DFT results

formula, space group, case, functional, result, experiment
antiperovskite Sr3SbN, Pm-3m, start: r²SCAN, GW (G₀W₀@r²SCAN), calculated band gap 1.19 eV, "optical gap 1.15 eV (at an unstated temperature, by diffuse reflectance, on a powder)"
BeCdSi2As4, I-42m, -, hybrid DFT (HSE06), calculated least direct gap 0.94 eV; calculated band gap with spin-orbit coupling 0.75 eV; density 4.67 g/cm³; energy above competing phases 73 meV/atom, -
Pm2Ni, C2/m, -, DFT (r2SCAN), formation energy -0.21 eV/atom, -
Hf3BTe3 (001) surface, P2_1/m, -, DFT (r2SCAN), surface energy 0.14 J/m2, -